Compound, Space group, measured, Method, Calculated band gap [eV]
BaZr(BO3)2, C2/c, -, HSE06, 5.29
monoclinic NaSbSe2, "C2/c, #15", "NaSbSe2 (Fm-3m): band gap 1.3 eV (298 K, approximate)", HSE06 with spin-orbit coupling, 0.80
tetragonal Ti3Bi, "P4/mmm, #123", "Ti3Bi (phase not stated): band gap 0 eV (a metal, no gap)", r2SCAN+rVV10, 0.00
tetragonal K3Pd4F12, "P4/mmm, #123", -, r2SCAN, 0.05
rhombohedral Be2(BO3)(HF2), "R32, #155", -, HSE06, 7.99
monoclinic RbCuCoF6, "C2/c, #15", -, r2SCAN, 0.49
Ta2N3, Cmcm, -, r2SCAN, 0.00
orthorhombic ThC2Cl2, "Pmmn, #59", -, HSE06, 3.30
K3MnO4, I-42m, -, r2SCAN, 2.08
hexagonal NaAuTe, "P6_3/mmc, #194", -, HSEsol, 0.00
tetragonal TiVMn2Ga, "I4mm, #107", -, r2SCAN, 0.00
Lu2Co11Ni6, R-3m, -, r2SCAN, 0.00
trigonal Y2C12Te3, "P-3, #147", -, r2SCAN+rVV10, 0.00
rhombohedral Ba2Pt3Cd14, "R-3m, #166", -, r2SCAN, 0.00
cubic Rb2CuRhCl6, "Fm-3m, #225", -, HSEsol, 1.60
tetragonal Ba2SrMoO6, "I4/m, #87", -, HSE06, 3.69
orthorhombic TlPbBr2Cl, "Cmcm, #63", -, DD-RSH-CAM with spin-orbit coupling, 3.58
monoclinic Pb2BeF6, "C2/c, #15", -, HSE06, 6.14
KAlCr2O8, C2/m, -, HSE06, 3.74
rhombohedral RbAsF6, "R-3, #148", -, HSE06, 8.34
orthorhombic Hg2GeO4, "Fddd, #70", -, HSE06, 2.29
rhombohedral KIrSe2, "R-3m, #166", -, HSE06, 1.96
orthorhombic VClF, "Pmma, #51", -, r2SCAN+U, 2.38
InPaF6, P42/m, -, HSE06, 2.87
rhombohedral MgPd(CN)2, "R-3m, #166", -, HSE06, 0.00
KInSe2, R-3m, "KInSe2 (C2/c): optical gap 2.71 eV (at an unstated temperature, from a Tauc plot of absorption, on a film)", DD-r2SCANH with spin-orbit coupling, 2.53
Y2Ti2O5S2, I4/mmm, band gap 1.9 eV, HSE06 with spin-orbit coupling, 1.90
tetragonal Pt4Se3Br2, "I-4m2, #119", -, HSE06, 1.38
triclinic Lu3YTeSe5, "P1, #1", -, optB86b-vdW, 0.92
monoclinic Hf3Se2S4, "C2/m, #12", -, HSE06 with spin-orbit coupling, 1.51
tetragonal CaTiAsH, "P4/nmm, #129", -, r2SCAN, 0.00
BaSrHg2O4, P2/m, -, HSEsol, 3.65